DFT results

Compound	Space group	Case	Functional	Remark	Result	experiment
Rh₃Cu₂In	P4/mmm	in the Rh₃Zn₂In lattice	DFT-HSE06	-	density of states within about 0.2 eV of the Fermi level 0.471 states/eV per atom; spin polarisation near the Fermi level -59.03 %; largest spin moment on one atom 1.212 μB	-
K4H3F	I4/mmm	-	HISS	-	calculated smallest direct gap 5.297 eV	-
CdHgSTe	Pmm2	+0.8% (001) biaxial strain	DFT-PBEsol	without LO-TO splitting	highest zone-center phonon 258 cm-1	-
ordered Ge₀.₇₅Sn₀.₂₅O₂	Cmmm	-	DFT-r2SCAN	-	lowest optical phonon at the zone centre (negative if imaginary) 147.8 cm⁻¹; mean lattice thermal conductivity at 300 K 27.81 W/(m K); mean lattice thermal conductivity at 300 K with a single isotope of each element 29.06 W/(m K)	-
BaCuGaGe₂	I4̄m2	-	DFT-r2SCAN	-	resistivity times mean free path, ρλ (along c) 44.70 10⁻¹⁶ Ω m²	-
OsTlOCl₄	C2/m	+1% (100) biaxial strain	rVV10	without LO-TO splitting	highest zone-center phonon 673 cm-1	-
LiYPtSi	F-43m	-	PET-OMat-S+D3(BJ) (machine-learned potential)	-	formation energy -0.9 eV/atom	-
Cs₂MgH₄	I4/mmm	uniaxial strain ε = +1.6% along [100]	AM05	-	volume 20 Å³/atom	unstrained Cs2MgH4 (Pnma): volume = 23.59 Å³/atom (diffraction)
2H-CdI2	P-3m1	-	r2SCAN+rVV10	-	calculated smallest direct gap 3.082 eV	CdI2 (P63mc): smallest direct gap = 3.8 eV (at an unstated temperature, by optical reflectivity, on a single crystal)
BaCdCuAs2	I-4m2	-	DFT-HSE06	-	lowest optical phonon at the zone centre (negative if imaginary) 49.61 cm⁻¹	-
MnRu₂Ga	R3̄m	-	PBEsol+SOC	-	magnetic moment 0.0 μB/atom	-
Mg₂Al₂S₃Te₂	P3̄m1	1.5 GPa	r2SCAN+D3(BJ)	without LO-TO splitting	highest zone-center phonon 585 cm-1	-